Simulation summary

Sr2NCl (strontium nitride chloride) in R-3m, substitutional C on the N site (CN), +1% (0001) epitaxial strain, dopant fraction 1/7 / PBEsol (remark: doubtful) / maximum atom-resolved spin moment: 0.569 μB
bcc strontium, (110) face, film 6.6 angstroms in thickness / PW91 (remark: doubtful) / DOS within ~0.2 eV of E_F: 1.136 states/eV per atom
AgCuZn2 in P4/mmm, (110) surface, 6.4 Å film / PBE / work function: 4.44 eV
Ag4BrI3 in P3m1, substitutional Se on the I site (SeI) (site 1 of 3), site fraction 1/12 / PBEsol / length of lattice vector a: 4.468 Å / unit-cell parameter c: 14.68 Å / mean distance between the dopant and its 4 nearest neighbours: 2.512 Å / relative change in volume per atom: -2.038 %
Mo2SeTe3 in P3m1, P substituting for Se, 1 in 4 / rev-vdW-DF2 / substitutional energy: 0.90 eV
C15 NbCr2 in Fd-3m, W substituting for Cr, 1 in 16 / PBEsol (remark: doubtful) / DOS within ~0.4 eV of E_F: 1.014 states/eV per atom
AuCu3-type YSn3 in Pm-3m, (111) surface, 5.4 Å film / PBEsol / γ_surf: 0.64 J m⁻²
NbSe2 (niobium(IV) selenide), neutral vacancy on the Se sublattice (VSe) in a sheet, periodic cell with 36 atoms / PBEsol / thickness between the outermost atoms: 3.415 Å / mean outward NN displacement Δr around the defect: 0.261 Å / maximum atomic displacement in the host lattice: 0.572 Å
HfTiO4 in I41/a / PBE+U (remark: doubtful: it includes the strain energy of another functional's geometry) / enthalpy of mixing ΔH_mix from the P42/nmc end members HfO2 and TiO2: -50.53 meV/atom
TaMo2ReS8 in Imm2, substitutional Sb on the S site (SbS) (site 4 of 4), doped with 6.25% antimony / PBE+D3(BJ) (remark: doubtful: the moment doesn't fit the electron count, so bands are partly filled on this k-mesh) / total magnetic moment per cell: 0.887 μB / maximum atom-resolved spin moment: 0.185 μB
ZrAs2 in Pnma, (001) surface, 18.0 Å film / PBEsol / work function: 4.28 eV
AgAl in Pmmn, neutral vacancy on the Al sublattice (VAl), biaxially strained by -1.2% in the (010) plane, supercell of 32 atoms, silver-rich / MACE-MPA-0 (machine-learned potential) / E_form: 0.43 eV
PbSnO3 (lead metastannate) in Cmcm, (110) face, film 6.2 angstroms in thickness / r²SCAN / ionisation energy: 5.57 eV
Ti3VSi8 in C222, substitutional Ta on the Ti site (Ta_Ti) (site 2 of 2), site fraction 1/6 / rev-vdW-DF2 (remark: doubtful: it includes the strain energy of another functional's geometry) / substitutional energy: 0.34 eV
Ge7C in P-43m / PET-OMat-S (machine-learned potential) / Voigt–Reuss–Hill shear modulus: 42.07 GPa / Young's modulus E in the Hill approximation: 105.2 GPa / maximum phonon frequency at Γ (simulation cell): 493.9 1/cm / mixing energy relative to Ge and C in the Fd-3m structure: 293.9 meV/atom / ν_H: 0.250 / Vickers hardness predicted by an empirical model: 6.353 GPa
Si4Ge3Sn in P3m1 / r²SCAN / theoretical energy gap between occupied and unoccupied states: 0.166 eV
Co4AlSiO8 in I-4m2, substitutional Ga on the Co site (GaCo), site fraction 1/8 / PBE / DOS within ~0.4 eV of E_F: 0.459 states/eV per atom / near-E_F spin polarization: -94.17 % / total magnetic moment per cell: 22 μB / maximum atom-resolved spin moment: 2.590 μB
MgGePb2N4 in I-4, substitutional Ag on the Ge site (AgGe), site fraction 1/4 / r2SCAN+D3(BJ) (remark: doubtful: it includes the strain energy of another functional's geometry) / substitutional energy: 3.81 eV
ZnSnS2 in R3m, ultrathin sheet, number of layers: 4 / LDA (remark: doubtful) / ionisation energy: 5.36 eV
Al2GaN3 in I4/mmm, substitutional C on the N site (CN) (next to 2 Al and 4 Ga), site fraction 1/15 / HSEsol (remark: doubtful) / total magnetic moment per cell: 0.000 μB / maximum atom-resolved spin moment: 0.000 μB
GeBiSbTe4 in R3m, sheet, 2 layers / LDA (remark: doubtful) / electron affinity (EA): 4.40 eV
HfZrTi2Se8 in Pmm2, substitutional Nb on the Ti site (NbTi) (site 1 of 2), site fraction 1/4 / revPBE / theoretical energy gap between occupied and unoccupied states: 0.000 eV
Ti2TaNbC4 in R3m, neutral antisite Nb on the Ti sublattice (NbTi) (site 2 of 2), periodic cell with 32 atoms / rev-vdW-DF2 / DOS within ~0.4 eV of E_F: 0.311 states/eV per atom
marcasite-type ruthenium diantimonide, (100) face, film 6.0 angstroms in thickness / HSEsol (remark: doubtful: the step to a band edge, which was taken from another method's bands, may not hold here) / theoretical energy band gap: 0.00 eV [experimental value: bulk RuSb2 (Pnnm): band gap 0.3 eV (powder, 300 K, thermal activation of conductivity)]